LDA predicts that the (100) surface plane of tetragonal Ba<sub>2</sub>Sb (I4/mmm) (7.9 Å film) (remark: doubtful: it includes the strain energy of another functional's geometry) has an E<sub>surf</sub> of 0.69 J m-2.
PBE gives tetragonal Al<sub>3</sub>In (I4/mmm) a unit cell dimension a of 4.155 Å, a cell parameter along the c axis of 8.930 Å, a mass density of 4.218 g cm⁻³, an average nearest-neighbour interatomic distance of 2.938 Å and a shortest interatomic contact of 2.938 Å.
LDA gives Ga<sub>Al</sub><sup>0</sup> in monoclinic GaAlO<sub>3</sub> (Cc) (30-atom cell) a computed max. energy gap near E<sub>F</sub> of 3.087 eV and a computed HOMO-LUMO gap of 3.087 eV. As measured, GaAlO3 (alloy, R-3c) has a band gap of 6.45 eV (film, XPS energy-loss onset).
LDA predicts that Ga<sub>Zn</sub> in rhombohedral CdZnSeTe (R3m) (1 in 7) has a unit cell dimension a of 4.254 Å, a cell parameter along the c axis of 20.96 Å, a mean distance between the dopant and its 4 nearest neighbours of 2.653 Å and a ΔV/V (per-atom volumes) of 1.326 %.
r2SCAN+D3(BJ)-ATM predicts that v<sub>Zr</sub><sup>0</sup> in tetragonal Sr<sub>2</sub>ZrTiO<sub>6</sub> (I4/m) (40-atom cell, from the pure elements) (remark: doubtful: it includes the strain energy of another functional's geometry) has a defect formation enthalpy ΔH<sub>f</sub> of 16.77 eV.
rVV10 predicts that GeBi4Te7 (P-3m1) has a computed max. energy gap near E<sub>F</sub> of 0.358 eV and a computed HOMO-LUMO gap of 0.358 eV. Experiment gives it a band gap of 0.21 eV (powder, temperature dependence of resistivity in the intrinsic region).
PET-OMat-S (machine-learned potential) predicts that tetragonal Ba<sub>2</sub>TiMnSb<sub>4</sub> (I-4m2) has a wavenumber of the lowest-lying optical phonon at the Brillouin zone centre (negative if imaginary) of -83.14 cm⁻¹.
PBE gives orthorhombic Ni<sub>4</sub>As<sub>3</sub>Sb (Pmm2) a near-Fermi-level density of states (DOS, window half-width ≈ 0.4 eV) of 0.605 states/eV per atom.